{"formula": "GeN2OSi", "sg": "Cc", "case": "+1% biaxial strain in the (001) plane", "xc": "PBEsol", "cell parameter a [Å]": 9.237, "b-axis lattice constant [Å]": 5.705, "lattice parameter c [Å]": 4.980, "crystallographic density D_x [g cm⁻³]": 3.663, "mean nearest-neighbor separation [Å]": 1.702, "shortest center-to-vertex distance in the O coordination polyhedron [Å]": 1.633}
{"formula": "AlN2Sc", "sg": "P3m1", "case": "at 3 GPa", "xc": "PBE", "cell parameter a [Å]": 3.322, "lattice parameter c [Å]": 5.152, "crystallographic density D_x [g cm⁻³]": 3.371, "mean nearest-neighbor separation [Å]": 1.942}
{"formula": "AsCoMn", "sg": "P4/nmm", "case": "+1% biaxial strain in the (001) plane", "xc": "PBEsol", "cell parameter a [Å]": 3.619, "lattice parameter c [Å]": 5.865, "crystallographic density D_x [g cm⁻³]": 8.162, "mean nearest-neighbor separation [Å]": 2.370, "shortest center-to-vertex distance in the Co coordination polyhedron [Å]": 2.347, "maximum first-shell Co–neighbour separation r_max [Å]": 2.664}
{"formula": "yttrium niobate", "sg": "Cmmm", "case": "at 3 GPa", "xc": "PBEsol", "cell parameter a [Å]": 6.857, "b-axis lattice constant [Å]": 7.034, "lattice parameter c [Å]": 3.204, "crystallographic density D_x [g cm⁻³]": 5.281, "mean nearest-neighbor separation [Å]": 2.010, "shortest center-to-vertex distance in the O coordination polyhedron [Å]": 1.930, "expt.": "YNbO4 (β-fergusonite, C2/c) at ambient pressure: density = 5.57 g/cm³ (calculated from cell)"}
{"formula": "CoMo2S4", "sg": "C2/m", "case": "-1% biaxial strain in the (010) plane", "xc": "PBE", "cell parameter a [Å]": 12.26, "b-axis lattice constant [Å]": 3.223, "lattice parameter c [Å]": 5.861, "crystallographic density D_x [g cm⁻³]": 5.983, "mean nearest-neighbor separation [Å]": 2.320, "shortest center-to-vertex distance in the Co coordination polyhedron [Å]": 2.287, "expt.": "CoMo2S4 (C2/m): a = 13.091, b = 3.277, c = 5.897 Å (diffraction, on the paper's own axes)"}
{"formula": "K2VSbO6", "sg": "Fm-3m", "case": "at 9 GPa", "xc": "PBE", "cell parameter a [Å]": 7.730, "crystallographic density D_x [g cm⁻³]": 4.988, "mean nearest-neighbor separation [Å]": 2.061}
{"formula": "In3STe2", "sg": "P-3m1", "case": "-0.75% biaxial strain in the (0001) plane", "xc": "r2SCAN", "cell parameter a [Å]": 4.252, "lattice parameter c [Å]": 10.52, "crystallographic density D_x [g cm⁻³]": 6.366, "mean nearest-neighbor separation [Å]": 2.957, "shortest center-to-vertex distance in the S coordination polyhedron [Å]": 2.879, "maximum first-shell S–neighbour separation r_max [Å]": 2.879}
{"formula": "SeSnTe3W", "sg": "P3m1", "case": "at 2 GPa", "xc": "rev-vdW-DF2", "cell parameter a [Å]": 3.566, "lattice parameter c [Å]": 14.11, "crystallographic density D_x [g cm⁻³]": 8.172, "mean nearest-neighbor separation [Å]": 2.805, "shortest center-to-vertex distance in the Sn coordination polyhedron [Å]": 2.688, "maximum first-shell Sn–neighbour separation r_max [Å]": 2.688}
{"formula": "Ge2SbGaTe5", "sg": "P3m1", "case": "-3% biaxial strain in the (0001) plane", "xc": "rev-vdW-DF2", "cell parameter a [Å]": 4.069, "lattice parameter c [Å]": 17.28, "crystallographic density D_x [g cm⁻³]": 6.532, "mean nearest-neighbor separation [Å]": 2.895, "shortest center-to-vertex distance in the Te coordination polyhedron [Å]": 2.743, "maximum first-shell Te–neighbour separation r_max [Å]": 3.159}
{"formula": "YAl2N3", "sg": "Cmc21", "case": "+2% uniaxial strain along [010]", "xc": "PBEsol", "cell parameter a [Å]": 10.04, "b-axis lattice constant [Å]": 5.862, "lattice parameter c [Å]": 5.076, "crystallographic density D_x [g cm⁻³]": 4.109, "mean nearest-neighbor separation [Å]": 1.955, "shortest center-to-vertex distance in the Y coordination polyhedron [Å]": 2.252}
{"formula": "hcp lutetium", "xc": "PBEsol", "cell parameter a [Å]": 3.449, "lattice parameter c [Å]": 5.358, "crystallographic density D_x [g cm⁻³]": 10.53, "mean nearest-neighbor separation [Å]": 3.338, "shortest center-to-vertex distance in the Lu coordination polyhedron [Å]": 3.338, "maximum first-shell Lu–neighbour separation r_max [Å]": 3.449, "expt.": "a = 3.503 Å, density = 9800 kg/m³ (hcp)"}
{"formula": "Al2Si2Y", "sg": "P-3m1", "case": "at 4 GPa", "xc": "PBEsol", "cell parameter a [Å]": 4.115, "lattice parameter c [Å]": 6.401, "crystallographic density D_x [g cm⁻³]": 3.520, "mean nearest-neighbor separation [Å]": 2.545, "shortest center-to-vertex distance in the Al coordination polyhedron [Å]": 2.461, "maximum first-shell Al–neighbour separation r_max [Å]": 2.493, "expt.": "Al2Si2Y (P-3m1) at ambient pressure: a = 4.195, c = 6.581 Å (powder, X-ray diffraction)"}
{"formula": "C2N4Ti3Zr3", "sg": "Cm", "case": "+3% uniaxial strain along [010]", "xc": "r2SCAN", "cell parameter a [Å]": 16.26, "b-axis lattice constant [Å]": 3.250, "lattice parameter c [Å]": 5.443, "crystallographic density D_x [g cm⁻³]": 6.091, "mean nearest-neighbor separation [Å]": 2.181, "shortest center-to-vertex distance in the C coordination polyhedron [Å]": 2.174}
{"formula": "Al4CuRu", "sg": "Cmmm", "case": "+2% biaxial strain in the (100) plane", "xc": "LDA", "cell parameter a [Å]": 4.325, "b-axis lattice constant [Å]": 8.484, "lattice parameter c [Å]": 4.552, "crystallographic density D_x [g cm⁻³]": 5.418, "mean nearest-neighbor separation [Å]": 2.539, "shortest center-to-vertex distance in the Cu coordination polyhedron [Å]": 2.521}
{"formula": "Al2NbO8Ta", "sg": "Cm", "case": "-2% biaxial strain in the (010) plane", "xc": "PBE", "cell parameter a [Å]": 12.01, "b-axis lattice constant [Å]": 3.852, "lattice parameter c [Å]": 6.393, "crystallographic density D_x [g cm⁻³]": 5.373, "mean nearest-neighbor separation [Å]": 1.856, "shortest center-to-vertex distance in the O coordination polyhedron [Å]": 1.790}
{"formula": "As2In5PSb2", "sg": "R3m", "case": "-3% biaxial strain in the (0001) plane", "xc": "PBE", "cell parameter a [Å]": 4.336, "lattice parameter c [Å]": 55.85, "crystallographic density D_x [g cm⁻³]": 5.469, "mean nearest-neighbor separation [Å]": 2.665, "shortest center-to-vertex distance in the As coordination polyhedron [Å]": 2.661, "maximum first-shell As–neighbour separation r_max [Å]": 2.666}
{"formula": "Bi2GeSb2Te7", "sg": "P3m1", "case": "+3% biaxial strain in the (0001) plane", "xc": "rev-vdW-DF2", "cell parameter a [Å]": 4.477, "lattice parameter c [Å]": 23.05, "crystallographic density D_x [g cm⁻³]": 6.754, "mean nearest-neighbor separation [Å]": 3.087, "shortest center-to-vertex distance in the Bi coordination polyhedron [Å]": 3.102, "maximum first-shell Bi–neighbour separation r_max [Å]": 3.293}
{"formula": "Ge4SSe2Te", "sg": "Pm", "case": "+2.25% biaxial strain in the (001) plane", "xc": "rVV10", "cell parameter a [Å]": 4.674, "b-axis lattice constant [Å]": 4.065, "lattice parameter c [Å]": 11.19, "crystallographic density D_x [g cm⁻³]": 4.750, "mean nearest-neighbor separation [Å]": 2.589, "shortest center-to-vertex distance in the Te coordination polyhedron [Å]": 2.795}
{"formula": "Cd2PbSe4Zn", "sg": "P3m1", "case": "at 1.5 GPa", "xc": "PBE", "cell parameter a [Å]": 4.246, "lattice parameter c [Å]": 15.02, "crystallographic density D_x [g cm⁻³]": 5.759, "mean nearest-neighbor separation [Å]": 2.616, "shortest center-to-vertex distance in the Zn coordination polyhedron [Å]": 2.498, "maximum first-shell Zn–neighbour separation r_max [Å]": 2.534}
{"formula": "CGeSn2", "sg": "P3m1", "case": "+2% uniaxial strain along [0001]", "xc": "PBE", "cell parameter a [Å]": 3.935, "lattice parameter c [Å]": 6.847, "crystallographic density D_x [g cm⁻³]": 5.825, "mean nearest-neighbor separation [Å]": 2.360, "shortest center-to-vertex distance in the Ge coordination polyhedron [Å]": 2.584, "maximum first-shell Ge–neighbour separation r_max [Å]": 2.731}
{"formula": "F6K2MnNa", "sg": "I4/mmm", "case": "+1.2% biaxial strain in the (001) plane", "xc": "PBE", "cell parameter a [Å]": 5.949, "lattice parameter c [Å]": 8.741, "crystallographic density D_x [g cm⁻³]": 2.900, "mean nearest-neighbor separation [Å]": 2.192, "shortest center-to-vertex distance in the Na coordination polyhedron [Å]": 2.243, "maximum first-shell Na–neighbour separation r_max [Å]": 2.312, "expt.": "unstrained F6K2MnNa (tetragonal distorted elpasolite, I4/mmm): a = 5.778, c = 8.577 Å"}
{"formula": "Ca3Ni7B2", "sg": "R-3m", "xc": "PBE", "cell parameter a [Å]": 5.129, "lattice parameter c [Å]": 21.27, "expt.": "a = 5.157, c = 21.433 Å (diffraction)"}
{"formula": "Pb4S3Se", "sg": "R-3m", "case": "-3% biaxial strain in the (0001) plane", "xc": "PBEsol", "cell parameter a [Å]": 4.082, "lattice parameter c [Å]": 42.56, "crystallographic density D_x [g cm⁻³]": 8.143, "mean nearest-neighbor separation [Å]": 2.939, "shortest center-to-vertex distance in the Se coordination polyhedron [Å]": 3.010, "maximum first-shell Se–neighbour separation r_max [Å]": 3.010}
{"formula": "lithium manganese arsenate", "sg": "I-4", "case": "+0.8% uniaxial strain along [001]", "xc": "PBE", "cell parameter a [Å]": 4.961, "lattice parameter c [Å]": 8.015, "crystallographic density D_x [g cm⁻³]": 3.380, "mean nearest-neighbor separation [Å]": 1.819, "shortest center-to-vertex distance in the O coordination polyhedron [Å]": 1.728, "maximum first-shell O–neighbour separation r_max [Å]": 1.728}